Within rev-vdW-DF2, MoPt2Se6 (No. 12) is found to have a cell volume per atom of 22.5 Å^3/atom.

Within SCAN+rVV10, CuGe2LuNi (No. 119) is found to have a cell volume per atom of 15.3 Å^3/atom.

Experimentally, unstrained Ni2CuSn (Fm-3m) has a volume of 13.05 Å³/atom (diffraction). Within r2SCAN+SOC, Ni2CuSn (Fm-3m) (+1% uniaxial strain along [110]) is found to have a cell volume per atom of 12.9 Å^3/atom.

Within HSE06+D3, Br3HSi (No. 173) is found to have a cell volume per atom of 33.0 Å^3/atom.

In the lab, CoF6Sn (R-3) shows a volume of 13.65 Å³/atom (diffraction). CoF6Sn (No. 87) (collinear AFM, moments changing sign from one (001) plane to the next) was studied in DFT-PBEsol, where its cell volume per atom equals 15.0 Å^3/atom.

Within DFT-PBEsol, Br4Cs2F2S (No. 139) is found to have a cell volume per atom of 30.9 Å^3/atom.

Within SevenNet-0 (machine-learned potential), Cr4C3O (Cmmm) (remark: doubtful: it relaxed to a cell whose proportions differ from the given one's by over 8%) is found to have a cell volume per atom of 9.1 Å^3/atom.

In7NP3As3 (R3m) was studied in DFT-r2SCAN, where its cell volume per atom equals 25.4 Å^3/atom.

Cd2HgMg2Te5 (No. 8) ((001) biaxial strain, ε = -1%) was studied in DFT-r2SCAN, where its cell volume per atom equals 34.4 Å^3/atom.

Within DFT-PBEsol, CaO3W (No. 14) is found to have a cell volume per atom of 12.5 Å^3/atom.

Within DFT-HSE06, silver bifluoride (No. 194) ((0001) biaxial strain, ε = +0.8%) is found to have a cell volume per atom of 14.8 Å^3/atom.

Within DFT-HSE06, SnTi3 (No. 221) is found to have a cell volume per atom of 17.8 Å^3/atom.

CoAuCuBi3 (P-3m1) (-2.4% biaxial strain in the (11-20) plane) was studied in MACE-MPA-0 (machine-learned potential), where its cell volume per atom equals 22.0 Å^3/atom.

In the lab, unstrained C14H12O8S4 (P-1) shows a volume of 11.43 Å³/atom (100 K, diffraction). Within rVV10, C14H12O8S4 (P-1) (+2% biaxial strain in the (001) plane) is found to have a cell volume per atom of 11.3 Å^3/atom.

Co3CuNb2 (No. 166) ((10-10) biaxial strain, ε = +2%) was studied in SevenNet-0 (machine-learned potential), where its cell volume per atom equals 13.2 Å^3/atom.

Ca3Ti2O7 (Cmc21) (at 5 GPa) was studied in PET-OMAD-S (machine-learned potential), where its cell volume per atom equals 11.4 Å^3/atom.

Within PET-OMat-S (machine-learned potential), CuGaZr (No. 194) is found to have a cell volume per atom of 16.7 Å^3/atom.

CaCrCoC2 (I-4m2) was studied in MS-PBEl, where its cell volume per atom equals 12.5 Å^3/atom.

Experiment gives F6MnSn (R-3) a volume of 14.93 Å³/atom (diffraction). Within DFT-HSE06, F6MnSn (No. 2) is found to have a cell volume per atom of 16.2 Å^3/atom.

Within DFT-r2SCAN, Cl5CuFr2 (No. 123) ((001) biaxial strain, ε = -0.75%) is found to have a cell volume per atom of 34.0 Å^3/atom.

Ta2Sn3Te10 (P-3m1) (+3% biaxial strain in the (0001) plane) was studied in rev-vdW-DF2, where its cell volume per atom equals 30.5 Å^3/atom.

wurtz-kesterite Ag2S4SiZn ([010] axis strained uniaxially by +1.5%) was studied in DFT-PBEsol, where its cell volume per atom equals 20.3 Å^3/atom.

In experiments on CaTiO3 (Pnma), the volume is 11.18 Å³/atom (298 K, diffraction). cubic calcium titanate was studied in rigid-ion Morse (force field), where its cell volume per atom equals 11.4 Å^3/atom.

NbS2Se2W (No. 6) ((001) biaxial strain, ε = -0.8%) was studied in r2SCAN+D3(BJ), where its cell volume per atom equals 19.7 Å^3/atom.

B4Fe3Mn (No. 12) was studied in DFT-r2SCAN, where its cell volume per atom equals 8.2 Å^3/atom.

Within MACE-MPA-0 (machine-learned potential), As3GeInZn (No. 8) ((001) biaxial strain, ε = -1.5%) is found to have a cell volume per atom of 25.2 Å^3/atom.

Co4MnTe6 (No. 148) ((0001) biaxial strain, ε = -2%) was studied in PET-OMat-S (machine-learned potential) (remark: not the ground state), where its cell volume per atom equals 19.4 Å^3/atom.

Within PET-OMAD-S (machine-learned potential), Cd6SnS3Se4 (Cm) (+1% biaxial strain in the (001) plane) is found to have a cell volume per atom of 21.9 Å^3/atom.

Within DFT-PBEsol, Co2Ge3Ir5Si (No. 156) is found to have a cell volume per atom of 14.2 Å^3/atom.

Within DFT-PBEsol, MnPd3Zn4 (P4/mmm) (-2% biaxial strain in the (001) plane) is found to have a cell volume per atom of 13.5 Å^3/atom.

When unstrained FeB4 (Pnnm) is measured, the volume is 7.28 Å³/atom (diffraction). oP10-iron tetraboride ((001) biaxial strain, ε = +3%) was studied in PET-OMat-S (machine-learned potential), where its cell volume per atom equals 7.4 Å^3/atom.

CH2N4 (P1) was studied in HSE06+D3(BJ), where its cell volume per atom equals 10.4 Å^3/atom.